Relaxed structures from a DFT study of interstitial Pt in Ta3N5 (Cmcm)

They can include metastable forms and reference structures, such as a clean host or a free molecule. Learned potentials proposed many of the starting structures, and made any amorphous part.

A periodic cell (N50PtTa30, charge +4), relaxed in DD-RSH-CAM with forces of up to 0.16 eV/Å left:
81
Lattice="0 -10.2616 0 0 0 10.2984 -9.6807 -5.1308 0" pbc="T T T"
Ta -5.819 -6.487 0.545
Ta -7.74 -11.67 0.605
Ta -3.89 -11.673 0.594
Ta -1.908 -6.464 0.586
Ta -0.05 -1.331 0.592
N -5.817 -12.284 0.754
N -9.668 -12.209 0.759
N -7.773 -7.074 0.814
N -3.871 -7.08 0.806
N -1.973 -1.954 0.757
N -0.029 -9.754 1.204
N -5.822 -4.673 1.204
N -1.94 -4.627 1.203
N -7.5 -9.777 1.279
N -4.138 -9.78 1.28
Ta -9.654 -13.382 2.571
N -7.735 -12.698 2.573
Pt -5.821 -9.858 2.583
Ta -7.92 -8.113 2.569
Ta -3.733 -8.121 2.567
N -5.822 -7.802 2.555
N -1.875 -7.547 2.57
Ta -5.825 -3.186 2.579
Ta -2.007 -3.127 2.571
N -3.911 -2.443 2.574
N -0.096 -2.409 2.571
N -7.489 -9.768 3.883
N -4.144 -9.773 3.876
N -0.025 -9.752 3.943
N -1.931 -4.626 3.944
N -5.807 -4.66 3.954
N -7.767 -7.067 4.317
N -3.878 -7.075 4.327
N -5.821 -12.264 4.377
N -9.674 -12.207 4.382
N -1.97 -1.95 4.385
Ta -7.748 -11.672 4.546
Ta -3.891 -11.674 4.55
Ta -5.822 -6.479 4.604
Ta -1.915 -6.463 4.557
Ta -0.049 -1.33 4.554
Ta -7.748 -8.867 5.798
Ta -3.89 -8.864 5.792
Ta -0.021 -8.864 5.772
Ta -5.819 -3.727 5.803
Ta -1.933 -3.733 5.773
N -7.75 -13.365 5.915
N -9.668 -8.259 5.892
N -1.96 -8.262 5.902
N -5.814 -8.243 5.919
N -3.879 -3.108 5.917
N -7.823 -10.709 6.344
N -3.818 -10.71 6.343
N -5.831 -5.599 6.378
N -1.957 -5.587 6.371
N 0.001 -0.455 6.372
N -5.812 -12.929 7.723
Ta -7.76 -12.231 7.727
Ta -3.849 -12.232 7.723
N -7.742 -7.87 7.725
N -3.885 -7.866 7.726
N -0.012 -7.795 7.722
Ta -5.805 -7.142 7.726
Ta -1.922 -7.116 7.722
N -1.927 -2.664 7.721
Ta -0.006 -1.98 7.723
N -7.812 -10.711 9.103
N -3.821 -10.712 9.102
N -5.812 -5.605 9.067
N -1.94 -5.588 9.069
N -0.002 -0.457 9.069
N -7.75 -13.373 9.526
N -5.816 -8.251 9.531
N -1.957 -8.262 9.544
N -3.88 -3.115 9.525
Ta -7.753 -8.863 9.645
Ta -3.888 -8.861 9.644
N -9.672 -8.262 9.551
Ta -0.018 -8.866 9.671
Ta -5.819 -3.73 9.659
Ta -1.936 -3.734 9.67

A periodic cell (N50PtTa30, charge +3, net moment 1 μB), relaxed in DD-RSH-CAM with forces of up to 0.19 eV/Å left:
81
Lattice="0 -10.2616 0 0 0 10.2984 -9.6807 -5.1308 0" pbc="T T T"
Ta -9.675 -6.528 0.649
Ta -7.756 -11.656 0.65
Ta -3.868 -11.616 0.734
Ta -1.908 -6.573 0.728
N -5.796 -12.308 0.767
N -3.875 -7.214 0.824
N -7.751 -7.133 0.79
N -0.004 -7.135 0.792
Ta -5.837 -6.582 0.753
N -1.96 -2.045 0.764
N -7.728 -9.813 1.238
N -0.025 -9.815 1.237
N -5.845 -4.709 1.235
N -1.912 -4.707 1.244
N -3.872 -9.813 1.276
Ta -9.67 -13.438 2.607
N -7.745 -12.747 2.587
Ta -7.787 -8.306 2.608
Ta -3.877 -8.261 2.616
N -5.825 -7.578 2.582
N -1.933 -7.589 2.584
Ta -5.825 -3.187 2.616
Ta -1.948 -3.185 2.613
N -3.881 -2.477 2.616
N -0.015 -2.487 2.586
N -9.671 -14.959 3.95
N -7.752 -9.827 3.949
N -3.874 -9.834 3.95
N -5.79 -4.694 3.96
N -1.949 -4.693 3.961
N -5.82 -12.298 4.405
N -7.746 -7.163 4.401
N -3.881 -7.155 4.396
N -0.013 -7.162 4.404
N -1.939 -2.033 4.403
Ta -7.755 -11.68 4.546
Ta 0 -1.418 4.548
Ta -3.876 -11.732 4.559
Ta -5.829 -6.528 4.56
Ta -1.927 -6.53 4.559
Ta -3.873 -8.958 5.676
Ta -9.668 -14.075 5.782
Ta -7.765 -8.945 5.781
Ta -5.838 -3.785 5.798
Ta -1.917 -3.79 5.795
N -7.745 -13.45 5.928
N -3.874 -3.17 5.933
N -0.003 -3.191 5.93
N -5.786 -8.35 5.97
N -1.959 -8.349 5.972
N -7.765 -10.786 6.377
N -3.875 -10.768 6.399
N -9.676 -5.656 6.378
N -5.909 -5.653 6.377
N -1.877 -5.652 6.377
N -9.647 -13.026 7.733
Ta -7.737 -12.288 7.737
Ta -3.864 -12.281 7.696
N -7.778 -7.897 7.736
Ta -5.884 -7.212 7.682
Ta -1.855 -7.209 7.689
Ta -0.002 -2.03 7.737
N -5.815 -12.974 7.758
N -1.933 -2.706 7.761
N -3.873 -7.514 7.903
Pt -3.879 -5.492 8.814
N -5.876 -5.606 9.028
N -1.86 -5.615 9.049
N -7.741 -10.777 9.108
N -0.005 -0.518 9.107
N -3.878 -10.836 9.182
N -5.803 -8.282 9.549
N -1.943 -8.294 9.543
N -3.876 -3.464 9.468
N -7.779 -13.429 9.567
N -9.652 -8.303 9.569
Ta -7.736 -8.931 9.698
Ta -3.876 -8.921 9.727
Ta -0.02 -8.934 9.698
Ta -1.869 -3.727 9.747
Ta -5.885 -3.701 9.752

A periodic cell (N50PtTa30, charge +2), relaxed in DD-RSH-CAM with forces of up to 0.14 eV/Å left:
81
Lattice="0 -10.2616 0 0 0 10.2984 -9.6807 -5.1308 0" pbc="T T T"
Ta -7.81 -11.706 0.579
Ta -3.802 -11.705 0.572
Ta -9.668 -6.514 0.608
Ta -5.811 -6.511 0.581
Ta -1.951 -6.512 0.607
N -0.038 -7.154 0.736
N -1.905 -2.027 0.74
N -5.806 -11.97 0.83
N -7.741 -7.132 0.777
N -3.888 -7.127 0.771
N -5.809 -4.6 1.133
N -7.909 -9.828 1.249
N -3.721 -9.828 1.247
N -0.007 -9.801 1.206
N -1.944 -4.67 1.206
Pt -5.814 -9.933 1.458
N -5.816 -7.951 2.402
N -7.755 -12.736 2.544
Ta -7.836 -8.255 2.615
Ta -3.804 -8.259 2.604
Ta -0.009 -8.284 2.566
N -1.91 -7.553 2.571
Ta -5.825 -3.157 2.611
Ta -1.955 -3.154 2.57
N -3.877 -2.471 2.555
N -0.043 -2.423 2.582
N -7.804 -9.797 3.942
N -3.805 -9.797 3.941
N -0.012 -9.791 3.931
N -5.814 -4.678 3.905
N -1.925 -4.662 3.931
N -7.728 -7.099 4.335
N -3.901 -7.1 4.329
N -5.816 -12.273 4.382
N -0.004 -7.125 4.377
N -1.945 -1.995 4.384
Ta -7.771 -11.653 4.524
Ta -3.855 -11.655 4.518
Ta -1.927 -6.505 4.526
Ta -0.018 -1.374 4.527
Ta -5.811 -6.494 4.622
Ta -5.811 -3.718 5.749
Ta -7.758 -8.917 5.763
Ta -3.858 -8.919 5.758
Ta -0.003 -8.901 5.76
Ta -1.932 -3.767 5.763
N -7.746 -13.418 5.91
N -9.675 -8.285 5.902
N -5.805 -8.295 5.904
N -1.937 -8.287 5.904
N -3.868 -3.157 5.907
N -7.745 -10.757 6.356
N -3.884 -10.756 6.356
N -5.808 -5.614 6.35
N -1.941 -5.621 6.359
N -0.003 -0.49 6.362
N -9.674 -12.964 7.727
N -5.803 -12.974 7.697
Ta -7.741 -12.27 7.712
Ta -3.851 -12.269 7.704
N -7.745 -7.854 7.713
N -3.864 -7.857 7.718
Ta -5.796 -7.183 7.689
Ta -9.672 -7.146 7.712
Ta -1.918 -7.148 7.707
N -1.932 -2.704 7.722
N -5.811 -5.624 9.034
N -7.745 -10.743 9.064
N -3.863 -10.743 9.063
N -9.666 -5.629 9.075
N -1.946 -5.632 9.07
N -7.729 -13.409 9.547
N -9.666 -8.313 9.518
N -1.949 -8.313 9.517
N -5.809 -8.22 9.481
N -3.881 -3.147 9.542
Ta -7.758 -8.888 9.633
Ta -3.865 -8.886 9.625
Ta -5.812 -3.817 9.575
Ta -0.018 -8.907 9.665
Ta -1.925 -3.783 9.665

A periodic cell (N50PtTa30, charge +1, net moment 1 μB), relaxed in DD-RSH-CAM with forces of up to 0.18 eV/Å left:
81
Lattice="0 -10.2616 0 0 0 10.2984 -9.6807 -5.1308 0" pbc="T T T"
Ta -7.805 -11.72 0.579
Ta -3.812 -11.721 0.575
Ta -9.66 -6.528 0.608
Ta -5.811 -6.504 0.605
Ta -1.96 -6.528 0.61
N -0.04 -7.157 0.744
N -1.902 -2.028 0.746
N -5.809 -12.154 0.772
N -7.735 -7.145 0.762
N -3.894 -7.145 0.758
N -7.919 -9.819 1.239
N -3.712 -9.822 1.238
N -0.004 -9.809 1.208
N -1.949 -4.68 1.207
N -5.811 -4.628 1.173
Pt -5.816 -9.968 1.348
N -7.76 -12.731 2.547
N -3.87 -2.467 2.549
Ta -0.02 -8.284 2.57
Ta -7.788 -8.234 2.616
Ta -3.855 -8.236 2.61
N -1.936 -7.572 2.571
N -5.816 -7.545 2.577
Ta -1.944 -3.153 2.571
Ta -5.823 -3.138 2.587
N -0.016 -2.439 2.578
N -7.739 -9.785 3.929
N -3.874 -9.786 3.927
N -0.011 -9.797 3.929
N -5.811 -4.66 3.911
N -1.926 -4.666 3.928
N -9.679 -12.256 4.37
N -5.814 -12.252 4.37
N -7.756 -7.111 4.384
N -3.869 -7.112 4.379
N -1.948 -1.996 4.373
Ta -7.754 -11.64 4.52
Ta -3.868 -11.643 4.517
Ta -5.809 -6.509 4.528
Ta -1.922 -6.51 4.535
Ta -0.019 -1.381 4.532
Ta -5.809 -3.75 5.749
Ta -9.679 -14.034 5.762
Ta -7.754 -8.902 5.769
Ta -3.864 -8.902 5.765
Ta -1.938 -3.771 5.762
N -7.742 -13.42 5.904
N -5.805 -8.287 5.897
N -1.929 -8.296 5.906
N -3.871 -3.159 5.903
N -0.002 -3.166 5.904
N -3.864 -10.756 6.349
N -5.807 -5.608 6.346
N -7.759 -10.756 6.351
N -1.935 -5.624 6.362
N -0.008 -0.492 6.362
N -9.676 -12.974 7.722
N -5.804 -12.965 7.712
Ta -7.737 -12.278 7.708
Ta -3.855 -12.279 7.705
N -7.743 -7.846 7.704
N -3.865 -7.849 7.708
Ta -9.671 -7.158 7.712
Ta -5.795 -7.152 7.672
Ta -1.919 -7.159 7.712
N -1.932 -2.714 7.719
N -5.811 -5.605 9.047
N -7.741 -10.758 9.063
N -3.873 -10.758 9.06
N -9.673 -5.639 9.072
N -1.934 -5.641 9.072
N -7.751 -13.422 9.538
N -9.662 -8.314 9.515
N -1.954 -8.318 9.514
N -5.81 -8.225 9.465
N -3.862 -3.162 9.535
Ta -3.889 -8.905 9.646
Ta -5.813 -3.795 9.621
Ta -7.736 -8.905 9.652
Ta -0.029 -8.922 9.667
Ta -1.916 -3.792 9.665

A periodic cell (N50PtTa30), relaxed in DD-RSH-CAM with forces of up to 0.16 eV/Å left:
81
Lattice="0 -10.2616 0 0 0 10.2984 -9.6807 -5.1308 0" pbc="T T T"
Ta -7.78 -11.708 0.594
Ta -3.838 -11.711 0.59
Ta -9.658 -6.517 0.619
Ta -5.811 -6.479 0.615
Ta -1.959 -6.517 0.624
N -5.808 -12.264 0.732
N -7.727 -7.127 0.757
N -3.898 -7.132 0.753
N -0.034 -7.133 0.756
N -1.905 -2.003 0.758
N -0.006 -9.791 1.217
N -1.944 -4.663 1.215
N -5.815 -4.631 1.208
Pt -5.821 -9.922 1.32
N -7.907 -9.8 1.254
N -3.73 -9.805 1.252
N -7.76 -12.705 2.554
Ta -0.032 -8.257 2.575
Ta -7.718 -8.201 2.61
Ta -3.92 -8.201 2.603
N -9.669 -7.558 2.582
N -1.958 -7.559 2.576
N -5.813 -7.303 2.635
Ta -5.821 -3.117 2.578
Ta -1.929 -3.124 2.576
N -3.868 -2.444 2.555
N -3.898 -9.75 3.936
N -0.008 -9.773 3.934
N -7.715 -9.749 3.939
N -5.807 -4.607 3.936
N -1.926 -4.642 3.931
N -5.813 -12.198 4.369
N -7.755 -7.087 4.408
N -3.865 -7.09 4.402
N 0 -7.097 4.367
N -1.943 -1.968 4.369
Ta -7.745 -11.605 4.525
Ta -3.874 -11.606 4.522
Ta -5.808 -6.471 4.528
Ta -1.927 -6.49 4.537
Ta -0.008 -1.362 4.533
Ta -9.678 -14.01 5.765
Ta -7.749 -8.867 5.778
Ta -3.866 -8.868 5.774
Ta -5.807 -3.72 5.761
Ta -1.937 -3.749 5.765
N -7.744 -13.386 5.908
N -1.925 -8.273 5.91
N -5.803 -8.245 5.908
N -3.866 -3.125 5.907
N -0.004 -3.144 5.908
N -7.763 -10.727 6.36
N -3.854 -10.728 6.358
N -1.937 -5.6 6.369
N -5.808 -5.547 6.38
N -0.001 -0.468 6.367
N -9.68 -12.955 7.726
N -5.803 -12.929 7.731
Ta -7.737 -12.257 7.717
Ta -3.851 -12.257 7.714
N -7.746 -7.813 7.707
N -3.86 -7.815 7.71
Ta -9.663 -7.136 7.721
Ta -5.79 -7.108 7.682
Ta -1.922 -7.138 7.725
N -1.926 -2.695 7.723
N -7.728 -10.743 9.076
N -3.885 -10.744 9.073
N -5.803 -5.58 9.065
N -1.922 -5.622 9.083
N 0 -0.489 9.08
N -5.809 -8.201 9.426
N -7.763 -13.412 9.533
N -9.653 -8.295 9.526
N -1.96 -8.3 9.524
N -3.847 -3.151 9.53
Ta -7.706 -8.891 9.677
Ta -3.917 -8.891 9.673
Ta -0.036 -8.905 9.676
Ta -5.811 -3.756 9.655
Ta -1.906 -3.773 9.675
